Crystal & Space group & System & Method & Remark & Result & lab value \\
\hline
ordered Ba0.5Sr0.5HfO3 & Fm-3m & - & SevenNet-l3i5 (machine-learned potential) & - & bulk modulus B 161 GPa & - \\
cristobalite-type GeO$_2$(001) surface & P4$_1$2$_1$2 & 7.2 Å thick film & DFT-PBEsol & - & valence band maximum below the vacuum level 8.1 eV & - \\
rhombohedral Bi$_2$Te$_3$ & R-3m & two-dimensional crystal, layer count 2 & SevenNet-0+D3(BJ) (machine-learned potential) & - & energy of cleavage 0.4 J m⁻² & - \\
TiPdSi2 & Pmn21 & (100) surface, 3.9 Å film & optB88-vdW & doubtful: it includes the strain energy of another functional's geometry & specific surface energy 1.4 J m⁻² & - \\
MgSn$_2$GeO$_4$ & - & two-dimensional crystal & SCAN & doubtful: the cell and its end members may not have kept one structure & alloy formation energy referenced to the corresponding MgSn$_3$O$_4$ and MgGe$_3$O$_4$ sheets 6.558 meV atom⁻¹ & - \\
hexagonal TaWS$_2$Se$_2$ & P-6m2 & - & DFT (LDA) & - & N(E) within ~0.4 eV of E$_F$ 0.365 states/eV per atom & - \\
rhombohedral GaAlO$_3$ & R-3 & - & DFT-PBE & - & theoretical electronic band gap 3.7 eV & GaAlO3 (alloy, R-3c): band gap = 6.45 eV (film, XPS energy-loss onset) \\
triclinic B$_2$NAs & P1 & - & rVV10 & - & theoretical electronic band gap 0.0 eV & - \\
cubic In & I-43m & Pb on a lattice site (site 1 of 4), 1/29 substitution & DFT (LDA) & - & N(E) within ~0.4 eV of E$_F$ 0.450 states/eV per atom & - \\
rhombohedral Ti$_2$CN & R-3m & - & DFT-PBEsol & - & N(E) within ~0.2 eV of E$_F$ 0.323 states/eV per atom; mean Fermi speed 6.125 10⁵ m/s & - \\
Al3As2P & P3m1 & Ge substituting for Al (next to 3 As and 1 P), 1 in 12 & DFT-PBEsol & - & theoretical maximum gap around the Fermi energy 0.730 eV; theoretical HOMO-LUMO gap 0.000 eV & - \\
cubic CdSe & Fm-3m & - & optB88-vdW & - & volume 24 Å3/atom & CdSe (P63mc): volume = 28.05 Å³/atom (diffraction) \\
1T-HfSe2 & P-3m1 & - & MACE-MPA-0+D3(BJ) (machine-learned potential) & - & volume 24 Å3/atom & - \\
monoclinic NbSbO$_5$ & Cc & - & DFT-PBE & - & length of lattice vector a 13.08 Å; cell parameter along the b axis 4.882 Å; lattice constant c 5.509 Å; density 5.710 g/cc; average nearest-neighbor distance 1.924 Å; ∠(a, c) of the conventional cell 103.0 deg & - \\
monoclinic SnSi$_3$O$_8$ & C2 & - & rigid-ion Morse (force field) & - & volume 15 Å3/atom & - \\
monoclinic Al$_5$InPAs$_5$ & Pm & - & DFT (r2SCAN) & - & In–neighbour distance averaged over the 4 closest atoms 2.577 Å; Al–neighbour distance averaged over the 4 closest atoms 2.454 Å & - \\
tetragonal WGeSi & I4mm & - & MACE-MPA-0 (machine-learned potential) & - & softest optical mode frequency at q = 0 (negative if unstable) 151.1 cm-1 & - \\
baddeleyite-type TaNO & - & P substitutional on O, 1/8 substitution & BLYP & - & total magnetization of the cell 1 Bohr magnetons; maximum spin magnetic moment on a single atom 0.467 Bohr magnetons & - \\
monoclinic AlInGa4P4As2 & Cm & (010) face, 17.8 Å thin film & PBE+D3(BJ) & - & EA 4.4 eV & - \\
HfO$_2$ & - & thin (100)-oriented layer, about 10 Å thick, with selenium in place of the outermost oxygen & HSE06@PBE & - & valence band maximum below the vacuum level 5.7 eV & - \\
AlAs(110) surface & - & 8.1 Å thick film & r2SCAN+rVV10 & - & valence band maximum below the vacuum level 5.7 eV & AlAs (F-43m): ionisation energy = 6 eV \\
orthorhombic SnGeSi$_2$O$_8$ & Cmm2 & neutral interstitial O, 24-atom host supercell, chemical potentials taken from the elemental phases & DFT-PBE & doubtful: it includes the strain energy of another functional's geometry & formation energy 3.2 eV & - \\
chalcopyrite CdGeAs$_2$ & - & neutral As-on-Ge antisite, calculated in a cell of 32 atoms & DFT-PBEsol & - & theoretical HOMO-LUMO gap 0.000 eV & - \\
K2TaNbO6 & P4/mmm & Ru substituting for Nb, 1 in 4 & DFT-PBEsol & - & total magnetization of the cell 3 Bohr magnetons; maximum spin magnetic moment on a single atom 1.730 Bohr magnetons & - \\
monoclinic Pt$_3$NiSi$_4$(010) surface & P2$_1$/m & 7.1 Å thick film & DFT (r2SCAN) & - & specific surface energy 1.6 J m⁻² & - \\
monoclinic MgZn$_2$S$_3$(010) surface & Cc & 17.2 Å thick film & PBE0@PBE & - & theoretical minimum vertical band gap 4.650 eV & - \\
monoclinic CsLi$_2$AuS$_2$ & C2/m & - & DFT-PBE & - & density 3.433 g/cc; average nearest-neighbor distance 2.534 Å; length of lattice vector a 9.729 Å; cell parameter along the b axis 5.896 Å; lattice constant c 6.879 Å; ∠(a, c) of the conventional cell 90.07 deg & - \\
trigonal SnGeSi & P3m1 & - & DFT (LDA) & - & N(E) within ~0.4 eV of E$_F$ 0.078 states/eV per atom & - \\
orthorhombic LaYNi$_2$C$_4$ & Pmm2 & neutral Y monovacancy, 32-atom host supercell, chemical potentials taken from the elemental phases & DFT-PBE & - & formation energy 2.9 eV & - \\
rhombohedral Sb$_2$SeTe$_2$ & R3m & - & MACE-MPA-0+D3(BJ) (machine-learned potential) & - & enthalpy of formation -0.2 eV/atom & - \\
Tl2TiF6 & P-3m1 & (11-20) surface, 8.8 Å film & DFT (r2SCAN) & doubtful: it includes the strain energy of another functional's geometry & specific surface energy 0.2 J m⁻² & - \\
trigonal CdZn$_2$S$_3$ & P3m1 & In substitutional on Cd (site 2 of 2), 1/6 substitution & DFT-PBEsol & - & length of lattice vector a 3.880 Å; lattice constant c 19.45 Å; average bond length at the dopant site (4 nearest neighbors) 2.538 Å; relative change in mean atomic volume 0.974 % & - \\